Computed values

[GFN1-xTB (tight binding)] ordered Ta₀.₂₅Nb₀.₇₅S₂ (P2/m, No. 10), under biaxial strain of +0.75% in the (001) plane (remark: doubtful: this method may have relaxed the cell to another structure than the given one): mean atomic volume = 16.5 Å³ per atom
[LDA] AgCs₂SbCl₆ double perovskite (Fm3̄m, No. 225), under biaxial strain of +1% in the (110) plane: directionally averaged hole effective mass (harmonic mean) = 0.342 mₑ
[SevenNet-0 (machine-learned potential)] ordered CdSe₀.₅Te₀.₅ (P4̄m2, No. 115): mean atomic volume = 33.1 Å³ per atom
[PBEsol] Al₂PdLi (Fm3̄m, No. 225), at 5 GPa: mean atomic volume = 13.4 Å³ per atom [expt.: Al2PdLi (Fm-3m) at ambient pressure: volume = 13.81 Å³/atom (diffraction)]
[HSE06] CrLuO₃ (R3̄, No. 148), keeping the LaCrO₃ lattice: calculated bandgap = 3.49 eV
[r²SCAN+D3(BJ)] GaB7P8 (Pmm2): ΔE_f = 0.08 eV per atom
[PBE] NaKO (F-43m): bulk modulus = 36 GPa
[revPBE+D3(BJ)] anatase-type SnO₂ (I4₁/amd, No. 141), under biaxial strain of +1.2% in the (001) plane: directionally averaged hole effective mass (harmonic mean) = 2.841 mₑ, E_strain = 2.746 meV/atom, ⟨σ_∥⟩ (tension positive) = 2.601 GPa
[PBE+U] Fe₈ZnMn₃O₁₆ (R3m, No. 160): largest atomic spin magnetic moment = 4.480 μ_B
[BLYP] CrCd₂Ge₂ (Imm2, No. 44): net magnetic moment μ = 0.80 μB/atom
[rev-vdW-DF2] AgP2VSe6 (C2): net magnetic moment μ = 0.20 μB/atom [expt.: saturation moment per atom = 0.15 μB (isothermal magnetization)]
[PBE] Sn₃GeSi₂N₈ (Pm, No. 6), under biaxial strain of -1% in the (001) plane: conduction-band effective mass = 0.23 mₑ
[PBE] ordered Zr₀.₅Ti₀.₅N (P4/mmm, No. 123): ΔE_f = -1.68 eV per atom
[LDA] Al₄TeSe₂S (P3m1, No. 156), under biaxial strain of +0.75% in the (0001) plane: mean atomic volume = 24.9 Å³ per atom
[LDA] VNbTaN₃ (P3m1, No. 156), uniaxial strain ∥ [11̄00]: -1%: density of states N(E) averaged over approximately E_F ± 0.2 eV = 0.120 states/eV per atom, E_strain = 1.783 meV/atom, tension-positive uniaxial stress = -5.680 GPa
[PW91] ordered In₀.₅Ga₀.₅S, two-dimensional structure, biaxial in-plane strain ε = +1.5% (remark: doubtful): electron affinity (EA) = 4.56 eV
[PBE] ordered Mg₀.₂Zn₀.₈O (R3̄m, No. 166): ΔE_f = -1.58 eV per atom
[B3LYP] MgS (Fm3̄m, No. 225), keeping the MgSe lattice: calculated bandgap = 3.73 eV
[PBEsol] SnTiBa₂O₆ (Fm3̄m, No. 225): ΔE_f = -2.75 eV per atom
[r²SCAN+D3(BJ)] WNbO₄ (P6̄m2, No. 187): density of states N(E) averaged over approximately E_F ± 0.2 eV = 0.424 states/eV per atom
[PBE] ordered Cd₀.₅Zn₀.₅Se (P3m1, No. 156): E − E(Pmc21) = 15.65 meV/atom
[PBEsol] L10 PtNi (P4/mmm, No. 123), ferromagnetic: a-axis lattice constant = 2.683 Å, cell length c = 3.565 Å, D_calc = 16.42 g cm⁻³, ⟨d_NN⟩ = 2.603 Å
[r²SCAN+rVV10] ordered W₀.₂₅Mo₀.₇₅O₃ (Pm, No. 6), under biaxial strain of +1.5% in the (001) plane, other dimensions fixed: calculated E_g (direct) = 2.793 eV
[PBE] ordered Ta₀.₅Nb₀.₅N (P3m1, No. 156): density of states N(E) averaged over approximately E_F ± 0.2 eV = 0.255 states/eV per atom, average band velocity magnitude at E_F = 3.249 10⁵ m/s